{"compound": "Heusler TiCo2Sn", "space_group": "Fm-3m", "method": "r2SCAN", "electronic DOS in a window of about ±0.2 eV centered on the Fermi energy [states/eV per atom]": 0.215, "average electron speed at the Fermi level [10⁵ m/s]": 4.436, "near-EF spin polarization [%]": 99.40, "maximum atom-resolved spin moment [μB]": 1.208, "experiment": "ordered moment = 1.03 μB (for Co, Moment per Co)"}
{"compound": "Li2Sn5", "space_group": "P4/mbm", "system": "(100) surface, 5.1 Å film", "method": "PBEsol", "electronic DOS in a window of about ±0.2 eV centered on the Fermi energy [states/eV per atom]": 0.430}
{"compound": "CoMnSeTe", "space_group": "P3m1", "method": "PBE", "electronic DOS in a window of about ±0.2 eV centered on the Fermi energy [states/eV per atom]": 0.901, "average electron speed at the Fermi level [10⁵ m/s]": 2.863, "near-EF spin polarization [%]": -38.12, "maximum atom-resolved spin moment [μB]": 3.763}
{"compound": "2H-NbS2", "space_group": "P63/mmc", "system": "sheet, 4 layers", "method": "PBE+D3(BJ)", "electronic DOS in a window of about ±0.2 eV centered on the Fermi energy [states/eV per atom]": 0.851}
{"compound": "(0001) hcp Y surface", "space_group": "P6₃/mmc", "system": "11.1 Å film", "method": "PBEsol", "electronic DOS in a window of about ±0.2 eV centered on the Fermi energy [states/eV per atom]": 2.443}
{"compound": "W3GeSi5", "space_group": "Fmm2", "system": "(010) surface, 6.9 Å film", "method": "PBE", "electronic DOS in a window of about ±0.2 eV centered on the Fermi energy [states/eV per atom]": 0.704}
{"compound": "(110) IrLaP surface", "space_group": "I4₁md", "system": "7.3 Å film", "method": "r2SCAN", "electronic DOS in a window of about ±0.2 eV centered on the Fermi energy [states/eV per atom]": 0.470}
{"compound": "GeIn2Te4", "space_group": "R3m", "method": "r2SCAN+rVV10", "electronic DOS in a window of about ±0.2 eV centered on the Fermi energy [states/eV per atom]": 0.214}
{"compound": "ordered Sn₀.₂₅Ge₀.₇₅", "space_group": "R3m", "method": "RPBE", "electronic DOS in a window of about ±0.2 eV centered on the Fermi energy [states/eV per atom]": 0.070}
{"compound": "(101̄0) InMg₅ surface", "space_group": "P6̄2m", "system": "4.8 Å film", "method": "PBE", "remark": "doubtful", "electronic DOS in a window of about ±0.2 eV centered on the Fermi energy [states/eV per atom]": 0.724}
{"compound": "CuAl3", "space_group": "C2/m", "method": "r2SCAN", "electronic DOS in a window of about ±0.2 eV centered on the Fermi energy [states/eV per atom]": 0.333, "average electron speed at the Fermi level [10⁵ m/s]": 11.46}
{"compound": "(001) TaSi₂ surface", "space_group": "Fddd", "system": "6.5 Å film", "method": "PBEsol", "electronic DOS in a window of about ±0.2 eV centered on the Fermi energy [states/eV per atom]": 0.853}
{"compound": "(112̄0) AgAu surface", "space_group": "P6̄m2", "system": "10.1 Å film", "method": "PBE", "remark": "doubtful", "electronic DOS in a window of about ±0.2 eV centered on the Fermi energy [states/eV per atom]": 0.259}
{"compound": "(010) ordered Hf₀.₅Ti₀.₅Si surface", "space_group": "P2₁/m", "system": "3.7 Å film", "method": "PBE", "electronic DOS in a window of about ±0.2 eV centered on the Fermi energy [states/eV per atom]": 0.728}
{"compound": "YO", "space_group": "Fm-3m", "method": "LDA", "electronic DOS in a window of about ±0.2 eV centered on the Fermi energy [states/eV per atom]": 0.404, "average electron speed at the Fermi level [10⁵ m/s]": 8.473}
{"compound": "AgZn2", "space_group": "P63/mmc", "system": "(10-10) surface, 4.4 Å film", "method": "PBEsol", "remark": "doubtful", "electronic DOS in a window of about ±0.2 eV centered on the Fermi energy [states/eV per atom]": 0.342}
{"compound": "(010) ordered Hf₀.₅Ti₀.₅Ge surface", "space_group": "Amm2", "system": "3.8 Å film", "method": "PBEsol", "electronic DOS in a window of about ±0.2 eV centered on the Fermi energy [states/eV per atom]": 1.214}
{"compound": "(112̄0) ZrN surface", "space_group": "P6₃/mmc", "system": "11.1 Å film", "method": "r2SCAN", "electronic DOS in a window of about ±0.2 eV centered on the Fermi energy [states/eV per atom]": 0.535}
{"compound": "NiPtFe₂", "space_group": "Pmmm", "method": "PBEsol", "electronic DOS in a window of about ±0.2 eV centered on the Fermi energy [states/eV per atom]": 0.622, "average electron speed at the Fermi level [10⁵ m/s]": 4.134, "near-EF spin polarization [%]": -42.43, "maximum atom-resolved spin moment [μB]": 2.688}
{"compound": "(110) Al₂NiRh surface", "space_group": "P4/mmm", "system": "8.4 Å film", "method": "PBEsol", "electronic DOS in a window of about ±0.2 eV centered on the Fermi energy [states/eV per atom]": 0.471}
{"compound": "B20 NiSi", "space_group": "P213", "system": "(001) surface, 4.5 Å film", "method": "LDA", "electronic DOS in a window of about ±0.2 eV centered on the Fermi energy [states/eV per atom]": 0.413}
{"compound": "VSiC2", "space_group": "R3m", "method": "LDA", "electronic DOS in a window of about ±0.2 eV centered on the Fermi energy [states/eV per atom]": 0.532, "average electron speed at the Fermi level [10⁵ m/s]": 2.590}
{"compound": "TaCu", "space_group": "R-3m", "system": "(11-20) surface, 9.8 Å film", "method": "PBE", "electronic DOS in a window of about ±0.2 eV centered on the Fermi energy [states/eV per atom]": 0.816}
{"compound": "GaAl2", "space_group": "C2/c", "system": "(001) surface, 9.2 Å film", "method": "LDA", "remark": "doubtful", "electronic DOS in a window of about ±0.2 eV centered on the Fermi energy [states/eV per atom]": 0.500}